Q: What does MACE-MPA-0 (machine-learned potential) give for W2IrNi (space group #25)?
A: The bulk modulus B_0 is 309 GPa.

Q: What does r²SCAN+D3(BJ) give for Hf3SSe4Te (space group #156)?
A: The cell volume per atom is 25.6 Å³ per atom.

Task: estimate the HSE06 result for YSeF (space group P4/nmm).
Answer: theoretical direct gap E_g,dir 1.867 eV

Task: estimate the Stillinger-Weber (force field) result for CdHg3TeSe3 (space group #8).
Answer: cell volume per atom 29.4 Å³ per atom

Task: estimate the HSE06 result for CsCl-type cobalt monosilicide (space group #221) (uniaxially strained by +1% along [001]).
Answer: density of electronic states g(E) within roughly 0.2 eV on either side of the Fermi level 0.100 states/eV per atom, spin polarization around the Fermi energy 47.37 %, maximum spin magnetic moment on a single atom 1.079 μB, E_strain 0.440 meV/atom and uniaxial stress σ (positive in tension) 1.671 GPa

Task: estimate the PET-OMat-S (machine-learned potential) result for HfTa2Zr3N6 (space group #187).
Answer: formation energy from the elements -1.54 eV atom⁻¹

Task: estimate the OFR2 result for SnPtS2Se2 (space group #164) ((0001) plane strained biaxially by +2%).
Answer: theoretical direct gap E_g,dir 0.980 eV

Q: What does PBEsol give for ZrSi5C6 (space group #146)?
A: The directional harmonic mean hole mass ⟨1/m_h*⟩⁻¹ is 0.981 m₀, the VRH shear modulus G is 126.0 GPa, the Hill Young's modulus E_H is 312.9 GPa, the C11 is 390.0 GPa and the C12 is 154.6 GPa.

Task: estimate the LDA result for L12 Pt3Ag (uniaxially strained by +1.6% along [001], zero transverse strain).
Answer: softest optical mode frequency at q = 0 (negative if unstable) 120.8 1/cm

Task: estimate the r2SCAN result for zinc-blende gallium(III) nitride (space group #216).
Answer: direction-averaged lattice contribution to the thermal conductivity at room temperature 223.4 W/(m K) and Tr(κ_L)/3 at room temperature with zero isotopic mass variance 322.3 W/(m K)
Experimentally, GaN (P63mc) has a thermal conductivity of 2 W/(cm K) (300 K).

Q: What does PBEsol give for Ga2Al3P2N3 (space group R3m)?
A: The density of electronic states g(E) within roughly 0.2 eV on either side of the Fermi level is 0.082 states/eV per atom, the VRH shear modulus G is 60.02 GPa, the Hill Young's modulus E_H is 154.9 GPa, the C11 is 200.9 GPa, the C12 is 77.17 GPa and the C13 is 69.24 GPa.

Task: estimate the r2SCAN result for zirconium germanate (ZrGeO4) (space group #12).
Answer: cell volume per atom 13.0 Å³ per atom
When ZrGeO4 (I41/a) is measured, the volume is 10.41 Å³/atom (diffraction).